Simulation summary

With r2SCAN+rVV10, corrected for spin-orbit coupling, we obtain for Cs2ZnGe3Te8 (space group P212121, no. 19) a ΔHf of -0.49 eV/atom. Calculations on the strontium niobium oxide Sr5Nb4O15 (space group P-3c1, no. 165) with HSEsol yield a ΔHf of -3.12 eV/atom. Measurements on TmAs (Fm-3m) find a formation enthalpy of -72.8 kcal/mol (NaCl structure). Calculations on NaCl-type TmAs with HSE06 hybrid DFT yield a ΔHf of -1.72 eV/atom. As measured, TiSi2 (Fddd) has a formation enthalpy of -160 kJ/mol, or -0.554 eV/atom (mass spectrometry). With SCAN, we obtain for C54 TiSi2 (space group Fddd, no. 70) a ΔHf of -0.52 eV/atom. With revPBE+D3, we obtain for rhombohedral CsGeI3 a ΔHf of -0.85 eV/atom. Calculations on DyVO4 (space group I41/amd) with vdW-DF-cx yield a ΔHf of -3.15 eV/atom. With HSE06+D3, we obtain for La2O2Te (space group I4/mmm, no. 139) a ΔHf of -3.26 eV/atom. Measurements on CoCr2O4 (Fd-3m) find a formation enthalpy of -342.1 kcal/mol (298 K). With optB86b-vdW, we obtain for spinel CoCr2O4 (space group Fd-3m, no. 227) a ΔHf of -1.79 eV/atom. Calculations on brownmillerite Sr2Co2O5 (space group Ima2, no. 46) with rev-vdW-DF2 yield a ΔHf of -1.98 eV/atom. Calculations on cubic Hf3N4 with r2SCAN0 yield a ΔHf of -1.84 eV/atom. Calculations on half-Heusler LaPdBi with SCAN yield a ΔHf of -1.14 eV/atom. Experiment gives ErPt2 (Fd-3m) a formation enthalpy of -323.3 kJ/mol (powder, direct synthesis calorimetry). With BLYP, we obtain for ErPt2 Laves phase a ΔHf of -1.14 eV/atom. With r2SCAN0, we obtain for MnGa4 intermetallic (space group Im-3m, no. 229) a ΔHf of 0.07 eV/atom. As measured, TmPt3 (Pm-3m) has a formation enthalpy of -364 kJ/mol, or -0.944 eV per atom (give or take 0.022, by direct synthesis calorimetry). Calculations on TmPt3 intermetallic (space group Pm-3m, no. 221) (with r2SCAN cell and atomic positions) with RPA yield a ΔHf of -1.10 eV/atom. Calculations on the ruthenium titanium germanide Ru2TiGe (space group Fm-3m, no. 225) with PET-MAD (a learned potential that was trained on r2SCAN), at its own relaxed structure and not DFT's yield a ΔHf of -0.79 eV/atom. In the lab, YOs2 (P63/mmc) shows a formation enthalpy of -74.4 kJ/mol (powder, direct synthesis calorimetry at 1473 K). Calculations on C14 YOs2 (space group P63/mmc, no. 194) with DFT (PBEsol) yield a ΔHf of -0.28 eV/atom. With HSE06+D3, we obtain for orthorhombic ZnGeN2 a ΔHf of -0.34 eV/atom. In the lab, FePd3 (Pm-3m) shows a formation enthalpy of -63.99 kJ/mol (high-temperature direct synthesis calorimetry). Calculations on L12 FePd3 (space group Pm-3m) with r2SCANh yield a ΔHf of -0.23 eV/atom. In the lab, Y2O3 (Ia-3) shows a formation enthalpy of -1905.3 kJ/mol (298 K). Calculations on cubic Y2O3 with r2SCAN meta-GGA yield a ΔHf of -3.88 eV/atom. Experimentally, AlCl3 (C2/m) has a formation enthalpy of -704.3 kJ/mol (298.15 K, evaluated thermochemical table). With optB86b-vdW, we obtain for the aluminum chloride AlCl3 (space group C2/m, no. 12) a ΔHf of -1.76 eV/atom. As measured, ZnF2 (P42/mnm) has a formation enthalpy of -764.4 kJ/mol (298 K, fluorine bomb calorimetry). With DFT (PBEsol), we obtain for rutile ZnF2 a ΔHf of -2.29 eV/atom. With r2SCAN+D4, we obtain for the strontium bismuth oxide Sr2Bi2O5 (space group Pnma, no. 62) a ΔHf of -2.17 eV/atom. Calculations on cubic BaSnO3 with HSE06 hybrid DFT yield a ΔHf of -2.25 eV/atom. Experimentally, YAg2 (I4/mmm) has a formation enthalpy of -79.8 kJ/mol (high-temperature direct synthesis calorimetry). Calculations on YAg2 intermetallic (space group I4/mmm, no. 139) with rVV10 yield a ΔHf of -0.35 eV/atom. In the lab, ZrAl3 (I4/mmm) shows a formation enthalpy of -206.4 kJ/mol (D023 tetragonal (tI16), 298 K, solution calorimetry in liquid Al). With rev-vdW-DF2, we obtain for D023 ZrAl3 a ΔHf of -0.50 eV/atom. In the lab, Cd3P2 (P42/nmc) shows a formation enthalpy of -100.9 kJ/mol (298 K). With PBE+D3, we obtain for α-Cd3P2 (space group P42/nmc) a ΔHf of -0.02 eV/atom. Experiment gives MgB2 (P6/mmm) a formation enthalpy of -0.1923 eV/atom (calorimetry). Calculations on AlB2-type MgB2 with optB86b-vdW yield a ΔHf of -0.17 eV/atom. Experimentally, SiB6 (phase not stated) has a formation enthalpy of -117 kJ/mol, or -0.173 eV/atom. Calculations on SiB6 (space group Pm-3m, no. 221) with vdW-DF-cx yield a ΔHf of 0.46 eV/atom. Experiment gives Ag2CrO4 (Pnma) a formation enthalpy of -731.5 kJ/mol, or -1.083 eV/atom (298 K, Barin's thermochemical tables). Calculations on orthorhombic Ag2CrO4 with r2SCAN meta-GGA yield a ΔHf of -1.17 eV/atom. In experiments on CaF2 (Fm-3m), the formation enthalpy is -1229.3 kJ/mol (fluorite, 298 K). With SCAN, we obtain for the calcium fluoride CaF2 (space group Fm-3m, no. 225) a ΔHf of -4.27 eV/atom. When GaCl3 (C2/m) is measured, the formation enthalpy is -525 kJ/mol, or -1.36 eV/atom (298 K, thermochemical tables). Calculations on the gallium chloride GaCl3 (space group C2/m, no. 12) (r2SCAN+rVV10 optimized structure) with RPA yield a ΔHf of -1.30 eV/atom. Calculations on Zr2Ag intermetallic (space group I4/mmm, no. 139) with RPBE yield a ΔHf of -0.11 eV/atom.